Computed values

r2SCAN run on Co₂N (#162) finished: volume = 9.0 Å³/atom [experiment: Co2N (Pnnm): volume 9.52 Å³/atom (diffraction)]
r2SCAN run on Y₂Ni₄Ga₃Al (#115) finished: volume = 16.0 Å³/atom
r2SCAN run on RaCdAs₂O₇ (#2) finished: volume = 15.2 Å³/atom
r2SCAN run on NpAgSb₂ (#129) finished: volume = 25.3 Å³/atom
r2SCAN run on CaMn₄S₈ (#166) finished: volume = 21.3 Å³/atom
r2SCAN run on Ba₃Ag₂In (#123) finished: volume = 35.5 Å³/atom
r2SCAN run on Nb2W2Mo3 (C2/m) finished: volume = 16.3 Å³/atom
r²SCAN+U run on Li₃MnV(P₂O₇)₂ (#1) finished: volume = 11.8 Å³/atom
r²SCAN+U run on CsU₂(PO₄)₃ (#14) finished: volume = 17.0 Å³/atom [experiment: volume 16.63 Å³/atom (100 K, diffraction)]
r²SCAN+rVV10 run on C₆H₄N₂O₇U (#19) finished: volume = 11.2 Å³/atom
r2SCAN run on Ce₂YRu₂ (#15) finished: volume = 22.6 Å³/atom
r²SCAN+U+rVV10 run on KAgNiCl6 (P312) finished: volume = 26.2 Å³/atom
r2SCAN run on Mg₂Rh₂Al (#127) finished: volume = 16.4 Å³/atom
r2SCAN run on K₃V(O₂)₄ (#121) finished: volume = 14.2 Å³/atom
r²SCAN+rVV10 run on Rb₅AgBi₂ (#166) finished: volume = 42.3 Å³/atom
r²SCAN+rVV10 run on C₂H₆PONSCl₂ (#2) finished: volume = 12.8 Å³/atom [experiment: volume 13.27 Å³/atom (143 K, diffraction)]
r2SCAN run on TiNbPt2 (P4/mmm) finished: volume = 15.7 Å³/atom
r²SCAN+U run on Be₃Mn₄Ge₃O₁₂Se (#218) finished: volume = 13.4 Å³/atom
r2SCAN run on Ca₃Dy₂UN₆ (#12) finished: volume = 14.7 Å³/atom
r²SCAN+rVV10 run on K₃Ta₂BS₁₁ (#9) finished: volume = 24.1 Å³/atom
r²SCAN+rVV10 run on BaPbTeSe (#123) finished: volume = 35.6 Å³/atom
r2SCAN run on KSr₃IrO₆ (#167) finished: volume = 14.8 Å³/atom
r²SCAN+U run on Rb₂UTaO₆ (#225) finished: volume = 14.7 Å³/atom
r2SCAN run on La₂RhAgZn₄ (#38) finished: volume = 20.1 Å³/atom
r2SCAN run on Tl2Pd2O7 (Fd-3m) finished: volume = 11.8 Å³/atom
r2SCAN run on Rb₃CaHg₂F₉ (#164) finished: volume = 18.3 Å³/atom
r2SCAN run on Ti3IrAl2C (Fd-3m) finished: volume = 13.8 Å³/atom
r2SCAN run on LaCu₃Si (#107) finished: volume = 17.1 Å³/atom
r²SCAN+rVV10 run on C₉H₁₁N₃O₂ (#2) finished: volume = 8.7 Å³/atom
r²SCAN+rVV10 run on CsKTlCl₃ (#11) finished: volume = 34.3 Å³/atom
r2SCAN run on Sr₁₀Mg₅WMo₄O₃₀ (#2) finished: volume = 12.3 Å³/atom
r2SCAN run on Pd3Au8 (C2/m) finished: volume = 16.8 Å³/atom